Calculated properties

Q: What does r²SCAN give for CaNb3O6 (space group Immm)?
A: The zero point swelling is 0.65 % of volume, the volume at 300 K is 12.31 Å³/atom, the density at 300 K is 5.60 g/cm³, the static bulk modulus is 178 GPa, the bulk modulus at 0 K is 173 GPa and the bulk modulus at 300 K is 171 GPa.

As measured, TiSi2 (Cmcm) has a density of 3.9 g/cm³ (C49). As measured, TiSi2 (Fddd) has a volume of 14.14 Å³/atom (diffraction) and a bulk modulus of 148.9 GPa (single crystal, Hill average of Nakamura's measured elastic constants).
Task: estimate the r²SCAN result for C49-TiSi2.
Answer: zero point swelling 0.69 % of volume, volume at 300 K 14.32 Å³/atom, density at 300 K 4.02 g/cm³, static bulk modulus 130 GPa, bulk modulus at 0 K 127 GPa and bulk modulus at 300 K 125 GPa